First-principles data

Crystal	Symmetry	System	Method	Remark	Result	measured
YFe2N6	P6/mmm	-	SCAN+rVV10	doubtful	N(E) within ~0.2 eV of E_F 0.274 states/eV per atom	-
GeSi6C3	R3m	-	r2SCAN+rVV10	-	N(E) within ~0.2 eV of E_F 0.189 states/eV per atom	-
Bi2Sb2Se3Te3	Imm2	-	r²SCAN	-	N(E) within ~0.2 eV of E_F 0.561 states/eV per atom	-
Zr2I4BrCl	Pm	pressure: 6 GPa	LDA	-	N(E) within ~0.2 eV of E_F 0.368 states/eV per atom	-
Ti2PtAl3	Cmmm	-	vdW-DF-C09	-	N(E) within ~0.2 eV of E_F 0.677 states/eV per atom	-
RhPdNi2Ge2	P4mm	-	LDA	-	N(E) within ~0.2 eV of E_F 0.399 states/eV per atom	-
Ti3Ag2Al	P4/mmm	-	vdW-DF-cx	-	N(E) within ~0.2 eV of E_F 1.154 states/eV per atom	-
V5Ge	Cmmm	+1.5% (100) biaxial strain	r²SCAN	-	N(E) within ~0.2 eV of E_F 0.866 states/eV per atom; E(ε) − E(0) 4.604 meV per atom; mean in-plane stress σ_∥ (positive = tensile) 3.380 GPa	-
CdSnS	P3m1	-1.2% (0001) biaxial strain	PBEsol+D3(BJ)	-	N(E) within ~0.2 eV of E_F 0.327 states/eV per atom; average Fermi velocity 7.609 10⁵ m/s	-
Al3CdBi	P2_1/m	-	GGA-PBEsol	-	N(E) within ~0.2 eV of E_F 0.446 states/eV per atom	-
B2 CoSi	-	-	GGA-PBEsol	-	N(E) within ~0.2 eV of E_F 0.901 states/eV per atom; average Fermi velocity 2.449 10⁵ m/s; spin polarisation in the vicinity of the Fermi level -54.28 %; max. atomic spin moment m_s 0.473 Bohr magnetons	-
CoRu8	I4/mmm	lattice parameters set to CoNi8 values	HISS	-	N(E) within ~0.2 eV of E_F 0.609 states/eV per atom	-
Ba2Au4Zn3Ga	P-4m2	+1.5% biaxial strain in the (001) plane	mBEEF	-	N(E) within ~0.2 eV of E_F 0.371 states/eV per atom	-
Sc5Pt4Sn	P4/mmm	-	AM05	-	N(E) within ~0.2 eV of E_F 0.656 states/eV per atom	-
Pt5SnSb	P4/mmm	pressure: 12 GPa	GGA-PBEsol	-	N(E) within ~0.2 eV of E_F 0.402 states/eV per atom	-
TiC	P63/mmc	at 2 GPa	GGA-PBEsol	-	N(E) within ~0.2 eV of E_F 0.257 states/eV per atom; average Fermi velocity 4.358 10⁵ m/s	-
Cu2SiS4	I-42m	lattice parameters set to Cu2SiSe4 values	SOGGA	-	N(E) within ~0.2 eV of E_F 0.960 states/eV per atom	-
Cu8SnGe	P422	-0.5% uniaxial strain along [110]	LDA	-	N(E) within ~0.2 eV of E_F 0.253 states/eV per atom	-
Co2PtNi	P4/mmm	-2.4% biaxial (001) strain at constant perpendicular cell length	OFR2	-	N(E) within ~0.2 eV of E_F 0.816 states/eV per atom; average Fermi velocity 3.878 10⁵ m/s; spin polarisation in the vicinity of the Fermi level -54.68 %; max. atomic spin moment m_s 1.781 Bohr magnetons	-
MnGa4	Im-3m	strained +1.5% in shear between [110] and [001]	HSE	not the ground state	N(E) within ~0.2 eV of E_F 0.292 states/eV per atom; spin polarisation in the vicinity of the Fermi level 40.58 %; max. atomic spin moment m_s 1.826 Bohr magnetons; E(ε) − E(0) 0.568 meV per atom; stress in shear 0.786 GPa	MnGa4 (Im-3m): ordered moment = 0.8 μB (for Mn, at 1.5 K, by neutron powder diffraction, on a polycrystal)
YNiGe	P6_3/mmc	-	GGA-PBEsol	-	N(E) within ~0.2 eV of E_F 0.826 states/eV per atom	-
CoPd2CuSn4	P3m1	lattice parameters set to CoAu2CuSn4 values	HSE	-	N(E) within ~0.2 eV of E_F 0.450 states/eV per atom	-
VHf2TaSi4	Pmmm	pressure: 12 GPa	r2SCAN+rVV10	-	N(E) within ~0.2 eV of E_F 0.416 states/eV per atom	-
TiAgCuAl	F-43m	lattice parameters set to ScAgCuAl values	HSE	-	N(E) within ~0.2 eV of E_F 0.396 states/eV per atom; average Fermi velocity 5.831 10⁵ m/s	-
Ti2VPtN	P4/mmm	-1.5% biaxial (110) strain at constant perpendicular cell length	vdW-DF-C09	-	N(E) within ~0.2 eV of E_F 0.650 states/eV per atom; E(ε) − E(0) 10.77 meV per atom; mean in-plane stress σ_∥ (positive = tensile) -9.339 GPa	-
Cu7Ag	P-6m2	+1.5% biaxial (10-10) strain at constant perpendicular cell length	TASK	-	N(E) within ~0.2 eV of E_F 0.310 states/eV per atom	-
Au2CuSn	R3m	-	BEEF-vdW	-	N(E) within ~0.2 eV of E_F 0.368 states/eV per atom; average Fermi velocity 8.999 10⁵ m/s	-
Ti5C4O	R-3m	-	SOGGA	-	N(E) within ~0.2 eV of E_F 0.386 states/eV per atom	-
Cd7Cu	Fmmm	lattice parameters set to Ag7Cu values	HSE12s	-	N(E) within ~0.2 eV of E_F 0.276 states/eV per atom	-
Y2Co2CIn2	C2/m	-	GGA-PBEsol	-	N(E) within ~0.2 eV of E_F 0.637 states/eV per atom	-
CuGe4Se3Te2	I4mm	at 3 GPa	optB88-vdW	-	N(E) within ~0.2 eV of E_F 0.444 states/eV per atom	-
Cd4SnSe2Te3	R3m	-	BEEF-vdW	-	N(E) within ~0.2 eV of E_F 0.147 states/eV per atom	-